Task: estimate the N12 result for Ga3PBi2 (P4/mmm).
Answer: electronic density of states near the Fermi level (within about 0.2 eV) 0.428 states/eV per atom

Q: What does r2SCAN meta-GGA give for Sc3RhNi2Ge3 (Amm2) (+2.25% shear strain between [001] and [010])?
A: The average nearest-neighbor distance ⟨dNN⟩ is 2.563 angstrom, the shortest bond length from Sc to its first coordination sphere is 2.714 angstrom and the d_max from Sc to its first coordination shell is 3.416 angstrom.

Q: What does DFT (PBEsol) give for Sc2FeVO6 (R3) (-2.4% biaxial strain in the (0001) plane, other dimensions held) (remark: doubtful)?
A: The electronic density of states near the Fermi level (within about 0.2 eV) is 0.344 states/eV per atom, the degree of spin polarisation around EF is -100 %, the maximum local spin moment is 3.367 Bohr magnetons, the E_strain is 19.30 meV atom⁻¹ and the mean in-plane stress σ∥ (positive = tensile) is -12.92 GPa.

Q: What does DFT (PBEsol) give for wolframite-type nickel molybdate (-0.8% uniaxial strain along [010])?
A: The average volume per atom is 10.2 Å3/atom.

Q: What does HSE06 hybrid DFT give for ZnHfN2 (P3m1)?
A: The a-axis length is 3.249 angstrom, the c lattice constant is 5.296 angstrom, the mass per unit volume is 9.326 g/cm³ and the average nearest-neighbor distance ⟨dNN⟩ is 2.034 angstrom.

Task: estimate the TASK result for Te2Se (P63mc) (+3% uniaxial strain along [0001]).
Answer: electron effective mass 0.18 m_0

Task: estimate the r2SCAN+D3(BJ) result for C8H7BrO2Ru (P-1).
Answer: average volume per atom 11.8 Å3/atom
In experiments on C8H7BrO2Ru (P-1), the volume is 12.71 Å³/atom (298 K, diffraction).

Q: What does CHGNet 0.3.0 (machine-learned potential) give for Fe2PtNi5 (Cmmm)?
A: The average volume per atom is 11.6 Å3/atom.

Task: estimate the rVV10 result for VSn3S7Se (P3m1) (-3% biaxial strain in the (0001) plane).
Answer: average volume per atom 22.0 Å3/atom

Q: What does mBEEF give for Mg6MnAs2 (P-62c) (remark: not the ground state; doubtful: it includes the strain energy of another functional's geometry)?
A: The ΔEf is -0.16 eV atom⁻¹.

Q: What does DFT-LDA give for NiAgBi4 (P4/mmm) (remark: doubtful: it includes the strain energy of another functional's geometry)?
A: The ΔEf is 0.06 eV atom⁻¹.

Task: estimate the WC result for PtHgF6 (R-3) (remark: without LO-TO splitting).
Answer: top zone-centre optical mode 588 cm-1

Q: What does r2SCAN meta-GGA give for SrAgTeI (P4/nmm)?
A: The ΔEf is -1.18 eV atom⁻¹.

Q: What does HSE06 hybrid DFT give for Y2SbO2 (I4/mmm) (remark: doubtful: it includes the strain energy of another functional's geometry)?
A: The ΔEf is -2.91 eV atom⁻¹.

Task: estimate the MACE-MPA-0 (machine-learned potential) result for Ru3Al2Si (Cmmm) (+1.5% biaxial strain in the (100) plane).
Answer: E_strain 7.648 meV atom⁻¹ and mean in-plane stress σ∥ (positive = tensile) 5.939 GPa

Q: What does r2SCAN meta-GGA give for LiGaC4N4 (P-43m)?
A: The average volume per atom is 20.7 Å3/atom.

Q: What does r2SCAN meta-GGA give for CrMoSi3C5 (R3m)?
A: The electronic density of states near the Fermi level (within about 0.2 eV) is 0.134 states/eV per atom, the degree of spin polarisation around EF is 16.57 % and the maximum local spin moment is 2.251 Bohr magnetons.

Task: estimate the DFT (PBEsol) result for Nb2PtPd3 (Pmm2).
Answer: electronic density of states near the Fermi level (within about 0.2 eV) 0.609 states/eV per atom

Task: estimate the r2SCAN meta-GGA result for Ag3BiSe4 (Fmm2).
Answer: average volume per atom 28.3 Å3/atom

Q: What does HSE12s give for In5GaP4Sb2 (Cm)?
A: The calculated Eg^dir is 0.469 eV.

Task: estimate the HSE06+D3(BJ) result for iridium oxide (R-3m) (remark: doubtful: the average over energy may be far from the value at the Fermi level itself, and can even change the other way).
Answer: electronic density of states near the Fermi level (within about 0.2 eV) 0.567 states/eV per atom

Task: estimate the MS-B86bl result for Ir4Sb4TeS3 (R3).
Answer: average volume per atom 19.4 Å3/atom

Task: estimate the LAK result for Co3CuAl4 (P2/m) (+1.2% uniaxial strain along [001]).
Answer: calculated energy gap 0.00 eV

Task: estimate the r2SCAN meta-GGA result for Ta7Ge (Pm-3).
Answer: bulk elastic modulus 199 GPa